DFT results

[DFT (r2SCAN)] GaAl5N3As3 [P3m1]: volume = 15.9 Å^3/atom
[DFT (r2SCAN)] fluorite-type BaF2, initial space group C2/m: volume = 19.8 Å^3/atom; vs measured: volume = 19.86 Å³/atom (diffraction)
[r2SCAN+rVV10] Cr6N [P-31m, trigonal]: volume = 10.6 Å^3/atom
[PET-MAD-S 1.6 (machine-learned potential)] NbSbS [Immm, orthorhombic]: volume = 20.3 Å^3/atom
[hybrid DFT (HSE06)] NiAlCu2 [I-4m2, tetragonal]: volume = 11.9 Å^3/atom
[DFT (PBEsol)] TaRu [Pnma, orthorhombic]: volume = 15.7 Å^3/atom; vs measured: TaRu (P4/mmm): volume = 15.37 Å³/atom (diffraction)
[MS-PBEl] CaAgMgSi2 [I-4m2]: volume = 20.1 Å^3/atom
[mBEEF] CoNi2 [I4/mmm, tetragonal], (001)-plane biaxial strain: +1%: volume = 10.6 Å^3/atom